Simulation summary

At the hybrid DFT (HSE06) level, Zr4TiC5 (R-3m) shows an electronic DOS in a window of about ±0.4 eV centered on the Fermi energy of 0.110 states/eV per atom.

According to DFT (r2SCAN), ordered Zr$_{0.5}$Ti$_{2.5}$Fe$_{2}$Cu (I4/mmm, No. 139) has an electronic DOS in a window of about ±0.4 eV centered on the Fermi energy of 0.700 states/eV per atom and a mixing enthalpy with respect to P4/mmm Zr$_{3}$Fe$_{2}$Cu and P4/mmm Ti$_{3}$Fe$_{2}$Cu of 37.02 meV/atom.

At the hybrid DFT (HSE06) level, a zinc-on-silver substitution in BaSr$_{2}$Ag$_{6}$ (P6/mmm, No. 191) (1 in 18) shows an electronic DOS in a window of about ±0.4 eV centered on the Fermi energy of 0.375 states/eV per atom.

At the hybrid DFT (HSE06) level, orthorhombic LaScO3 (Pnma) shows a calculated E$_{g}$ of 5.91 eV. Experiment gives LaScO3 (Pnma) a band gap of 6.0 eV (onset of optical conductivity).

At the DFT (r2SCAN) level, ZnP$_{2}$ (Pna2$_{1}$, No. 33) shows a calculated E$_{g}$ of 1.66 eV. In the lab, ZnP2 (P41212) shows a band gap of 2.21 eV (optical spectra).

According to SCAN+rVV10, the (010) Y$_{2}$PdAuAl$_{4}$ surface (Amm2, No. 38) (10.9 Å film) has an electronic DOS in a window of about ±0.2 eV centered on the Fermi energy of 0.368 states/eV per atom.

At the DFT (LDA) level, a sheet of YClBr$_{2}$ (C2/m, No. 12) (1 layer) (remark: doubtful: it includes the strain energy of another functional's geometry) shows a ΔE$_{f}$ of -2.30 eV per atom.

According to vdW-DF-C09, Ga$_{2}$SiTe (I$\bar{4}$2d, No. 122) has a direction-averaged hole mass m$_{h}$ (harmonic mean) of 0.125 m₀.

At the PET-MAD-S 1.6 (machine-learned potential) level, the (100) ScPdAuAg surface (I$\bar{4}$m2, No. 119) (6.0 Å film) shows a surface formation energy of 1.42 J/m2.

At the hybrid DFT (HSE06) level, Ta2Fe7NiRh2 (P21) (middle pair) shows an electronic DOS in a window of about ±0.4 eV centered on the Fermi energy of 0.525 states/eV per atom, an electron spin polarization in an energy window around E$_{F}$ of -33.03 %, a net μ$_{spin}$ per cell of 39.57 Bohr magnetons and a highest spin magnetic moment among all atomic sites of 2.977 Bohr magnetons.

At the DFT-PBEsol level, the (110) surface of Ru3Ir2NiAl2 (P4/mmm) (7.7 Å film) shows a surface formation energy of 2.81 J/m2.

At the hybrid DFT (HSE06) level, the (11$\bar{2}$0) ordered TiW$_{0.5}$Mo$_{0.5}$C$_{2}$ surface (R3m, No. 160) (4.6 Å film) shows an electronic DOS in a window of about ±0.2 eV centered on the Fermi energy of 0.291 states/eV per atom.

According to WC, a nickel-on-cobalt substitution in CoPtF$_{6}$ (R$\bar{3}$, No. 148) (1 in 4) has a net μ$_{spin}$ per cell of 11 Bohr magnetons and a highest spin magnetic moment among all atomic sites of 2.658 Bohr magnetons.

At the DFT-PBEsol level, Hg$_{2}$ZnSTe$_{2}$ (I$\bar{4}$m2, No. 119) shows a compression modulus of 50 GPa.

According to DFT (r2SCAN), the (100) RbAgO$_{2}$ surface (C2/c, No. 15) (6.5 Å film) has an EA of 1.67 eV.

According to HISS, a neutral aluminum vacancy (site 1 of 6) in Ta$_{2}$NbNi$_{3}$Al$_{6}$ (Cm, No. 8) (36-atom cell) has an electronic DOS in a window of about ±0.4 eV centered on the Fermi energy of 0.439 states/eV per atom.

According to hybrid DFT (HSE06), the (100) CaAu$_{2}$In$_{2}$ surface (I4/mmm, No. 139) (6.5 Å film) (remark: doubtful) has an electronic DOS in a window of about ±0.2 eV centered on the Fermi energy of 0.551 states/eV per atom.

According to DFT (LDA), a gallium-on-mercury substitution (3-fold site) in Cs$_{2}$Hg$_{3}$Sn$_{2}$S$_{8}$ (P$\bar{1}$, No. 2) (1 in 6) (remark: doubtful: it includes the strain energy of another functional's geometry) has a ΔE$_{sub}$ of -0.41 eV.

According to hybrid DFT (HSE06), the (001) IrPTe surface (P2$_{1}$3, No. 198) (6.0 Å film) has an EA of 4.33 eV.

At the DFT (LDA) level, Mo$_{4}$Cr$_{5}$ (I4/mmm, No. 139) shows an electronic DOS in a window of about ±0.2 eV centered on the Fermi energy of 0.731 states/eV per atom.

At the PET-OMAD-S (machine-learned potential) level, a bismuth-on-tungsten substitution (next to 1 C and 5 N) in NbW$_{3}$CN$_{3}$ (Cm, No. 8) (1 in 9) shows a ΔE$_{sub}$ of 4.79 eV.

According to DFT-PBEsol, BaPdAgZn (R3m) has an elastic stiffness coefficient c$_{13}$ of 27.70 GPa, an elastic stiffness coefficient c$_{33}$ of 72.32 GPa, an elastic stiffness coefficient c$_{44}$ of 14.83 GPa, a polycrystalline Poisson's ratio ν (Hill average) of 0.317, a longitudinal sound speed in the polycrystalline material of 3.302 km/s and a v$_{t}$ (polycrystal) of 1.709 km/s.

According to GW (G0W0 from HSE06), Cs3KS2 (P-4m2) has a calculated max. energy gap near E$_{F}$ of 3.465 eV and a calculated energy of the lowest unoccupied state relative to the highest occupied state of 3.465 eV.

According to hybrid DFT (HSE06), Fe$_{5}$Ir$_{4}$ (I4/mmm, No. 139) (remark: not the ground state) has an electronic DOS in a window of about ±0.4 eV centered on the Fermi energy of 0.504 states/eV per atom, an electron spin polarization in an energy window around E$_{F}$ of 9.48 % and a highest spin magnetic moment among all atomic sites of 3.410 Bohr magnetons.